Task: estimate the HSE06 result for scheelite-type LuVO4 [I41/a] (+2.4% biaxial strain in the (110) plane, other dimensions held).
Answer: calculated electronic band gap 4.10 eV
When unstrained LuVO4 (I41/amd) is measured, the band gap is 3.8 eV (single crystal).

Task: estimate the r2SCAN result for wurtzite ZnO [P63mc] (-1.2% biaxial strain in the (10-10) plane).
Answer: atomic volume 11.7 Å³/atom
Experimentally, unstrained ZnO (P63mc) has a volume of 11.90 Å³/atom (293 K, diffraction).

Task: estimate the PBEsol result for Sr2OTe [P4/nmm].
Answer: lowest zone-centre optic mode frequency (negative when imaginary) 48.47 cm⁻¹

Q: What does HSE03 give for Ag2ZnIn [I-4m2]?
A: The density of states within about 0.2 eV of the Fermi energy is 0.247 states/eV per atom and the average Fermi velocity is 10.86 10⁵ m/s.

Task: estimate the rev-vdW-DF2 result for TiNiGe [Pnma] (-1.5% biaxial strain in the (001) plane).
Answer: atomic volume 13.7 Å³/atom

Q: What does PBEsol give for TiMo3S6Te2 [P3m1]?
A: The density of states within about 0.4 eV of the Fermi energy is 0.236 states/eV per atom.

Task: estimate the r2SCAN result for TiAl [P21/m].
Answer: ρ(300 K) 29.7 micro-ohm cm
Measurements on TiAl (P4/mmm) find a resistivity of 31 μΩ cm (295 K).

Task: estimate the PET-OMAD-S+D3(BJ) (machine-learned potential) result for RbMgAgTe2 [I-4m2].
Answer: bulk modulus B_0 30 GPa